Computed values

C$_{6}$F$_{8}$ (P2$_{1}$/c, no. 14) by r2SCAN+D4 => rigidity modulus 4 GPa, tensile modulus 11 GPa
AlB2-type MgB2 (P6/mmm) by r2SCAN => rigidity modulus 128 GPa, tensile modulus 300 GPa [measured: shear modulus = 115.3 GPa (ceramic, resonant ultrasound spectroscopy), Young's modulus = 273.5 GPa (ceramic, resonant ultrasound spectroscopy)]